Calculated properties

| Formula | Symmetry | Method | Result | experiment |
|---|---|---|---|---|
| Ti3CoAl8 | C2/m | PBE | maximum local magnetic moment 0.46 μB; saturation magnetisation μ_0M_s 0.00 T; magnitude of the spin polarization at the Fermi level 0.0 %; energy of the lowest non-ferromagnetic order relative to the ferromagnetic state -4 meV per magnetic atom | - |
| scheelite-type silver(I) perrhenate | - | HSE06 | calculated Eg 3.61 eV | - |
| monoclinic IrTe2Cl | P21/c | r2SCAN+rVV10 | net magnetization 0.00 μ_B/atom | - |
| orthorhombic BiCdO2Br | Cmcm | HSE06 | calculated direct band gap 3.00 eV; calculated band gap with SOC 2.83 eV | BiCdO2Br (alloy, I4/mmm): band gap = 2.76 eV (nanostructure, diffuse reflectance) |